When In3AlP4 (alloy, P63mc) is measured, the band gap is 2.05 eV (nanostructure, 300 K, cathodoluminescence). We ran PBE0@PBE on In3AlP4 (space group P-43m) (-1.2% biaxial strain in the (001) plane) and found that its computed direct gap Eg,dir is 2.583 eV. Experiment gives CaF2 (Fm-3m) a band gap of 11.8 eV. When calcium difluoride (CaF2) (space group Fm-3m) is calculated with GW (G₀W₀@PBE), the computed energy band gap is 10.34 eV. We ran MACE-MPA-0 (machine-learned potential) on delta′-NbN (space group P63/mmc) (+3% uniaxial strain along [0001]) and found that its energy relative to the unstrained structure is 13.04 meV per atom and its σ (uniaxial, tension positive) is 12.97 GPa. When Pt3Zn3Sb2 (space group Pmm2) is calculated with PET-OMAD-S (machine-learned potential), the cell volume per atom is 16.9 Å³/atom. When Ni3Ag3Sn2 (space group Pmm2) is calculated with PET-OMat-S (machine-learned potential), the incompressibility is 103 GPa. When unstrained Cs2PtI6 (Fm-3m) is measured, the band gap is 1.3 eV (powder, experimental gap). When cesium hexaiodoplatinate(IV) (Cs2PtI6) (space group Fm-3m) (+1.2% biaxial strain in the (001) plane) is calculated with HSE06@PBE, the computed energy band gap is 1.27 eV. When CoNi3Ge2Si2 (space group Pm) is calculated with PET-OMat-S (machine-learned potential), the Voigt–Reuss–Hill shear modulus is 64.53 GPa, the Hill-averaged Young's modulus is 170.3 GPa, the Poisson's ratio (Hill) is 0.319, the aggregate compressional wave velocity VP is 5.851 km/s, the transverse acoustic velocity vT in polycrystalline form is 3.015 km/s and the θD^el is 430.1 K. We ran mBJ on ordered Mg0.25Zn0.75S0.75Se0.25 (space group R3m) (+1.5% uniaxial strain along [1-100]) and found that its average electron effective mass is 0.27 m_e. We ran DFT (PBE) on PbCd3Se2Te2 (space group R3m) (remark: doubtful) and found that its N(E) within ~0.2 eV of EF is 0.147 states/eV per atom. In the lab, C (P63/mmc) at ambient pressure shows a volume of 5.66 Å³/atom (diffraction). We ran DFT (LDA) on lonsdaleite (C) (space group P63/mmc) (at 4 GPa) and found that its cell volume per atom is 5.6 Å³/atom. When Ga2YB3As6 (space group P3m1) is calculated with rev-vdW-DF2, the cell volume per atom is 17.7 Å³/atom. When ScAl3O6 (space group R3) is calculated with DFT (LDA) (remark: doubtful: it includes the strain energy of another functional's geometry), the formation enthalpy is -3.60 eV per atom.